Calculated properties

- tetragonal silver indium sulfide: optB88-vdW volume per atom 25.2 Å^3/atom [measured: volume = 24.16 Å³/atom (diffraction)]
- HfZr5N6 [C2/m]: PET-OMAD-S (machine-learned potential) volume per atom 11.7 Å^3/atom
- orthorhombic Ge3Si11 [Imm2], -1.5% uniaxial strain along [100]: DFT (PBEsol) volume per atom 20.4 Å^3/atom
- rhombohedral Na2TaNbO6 [R-3]: DFT (PBEsol) volume per atom 11.9 Å^3/atom
- tetragonal PtNiGa2 [P4/mmm]: DFT (PBE) volume per atom 14.1 Å^3/atom
- RbLaO2 [R-3m]: PBE+D3 volume per atom 19.8 Å^3/atom [measured: volume = 19.82 Å³/atom (diffraction)]
- ZrVMn [Imma], +0.75% uniaxial strain along [010]: MACE-MPA-0 (machine-learned potential) volume per atom 15.4 Å^3/atom
- half-Heusler ScPtSb: DFT (r2SCAN) volume per atom 21.4 Å^3/atom
- orthorhombic NbVO4 [Pmn2_1], +1.5% uniaxial strain along [010]: PET-OMat-S (machine-learned potential) volume per atom 11.9 Å^3/atom
- tetragonal ZrTiN2 [P4/mmm], +1.5% biaxial strain in the (100) plane: DFT (PBE) volume per atom 11.2 Å^3/atom
- Li2AgSn [F-43m]: DFT (r2SCAN) volume per atom 17.6 Å^3/atom [measured: volume = 17.58 Å³/atom (diffraction)]
- cubic LuAu2In [Fm-3m], +3% biaxial strain in the (001) plane: DFT (PBE) volume per atom 21.1 Å^3/atom [measured: unstrained LuAu2In (Fm-3m): volume = 19.84 Å³/atom (diffraction)]
- 4H-silicon carbide [P6_3mc], +1.6% uniaxial strain along [1-100]: MACE-MPA-0 (machine-learned potential) volume per atom 10.7 Å^3/atom [measured: unstrained SiC (R3m): volume = 10.35 Å³/atom (diffraction)]
- B2 CoAl [Pm-3m]: DFT (PBE) volume per atom 11.6 Å^3/atom
- trigonal HgZnS2 [P3m1], P3m1 order with 38% unlike pairs: PET-OMat-S (machine-learned potential) volume per atom 23.4 Å^3/atom
- Ni3Sn3Sb [Cm]: DFT (PBE) volume per atom 18.5 Å^3/atom
- monoclinic WMo2S6 [Cm], +0.75% uniaxial strain along [010]: GFN1-xTB (tight binding) (remark: doubtful: it relaxed to a cell whose proportions differ from the given one's by over 8%) volume per atom 17.4 Å^3/atom
- trigonal Cd2ZnTe3 [P3m1], -2.4% biaxial strain in the (0001) plane: bond-order (force field) volume per atom 30.8 Å^3/atom
- rhombohedral Mo3Sb2 [R-3m], at 6 GPa: revTPSS volume per atom 18.4 Å^3/atom
- CdSiNSb [P3m1], at 1.5 GPa: PET-OMAD-S+D3(BJ) (machine-learned potential) volume per atom 19.7 Å^3/atom
- tetragonal NaLaRu2O6 [P4/mmm]: MACE-MPA-0 (machine-learned potential) volume per atom 12.5 Å^3/atom
- ZrO2 [P42/nmc], +1.2% uniaxial strain along [001]: RPBE volume per atom 12.0 Å^3/atom [measured: unstrained ZrO2 (P42/nmc): volume = 11.16 Å³/atom (diffraction)]
- hexagonal PdCo5 [P-6m2]: SevenNet-l3i5 (machine-learned potential) volume per atom 11.8 Å^3/atom
- cubic strontium stannate [Pm-3m], at 20 GPa: DFT (r2SCAN) volume per atom 12.2 Å^3/atom [measured: SrSnO3 (Pnma) at ambient pressure: volume = 13.07 Å³/atom (diffraction)]